Computed values

formula & symmetry & method & cell volume per atom [Å³ per atom] & observed \\
\hline
TlGaTe2 & I4/mcm & PBE0 & 31.7 & volume = 30.48 Å³/atom (diffraction) \\
β-lithium gallate & - & HSEsol & 10.5 & volume = 10.75 Å³/atom (diffraction) \\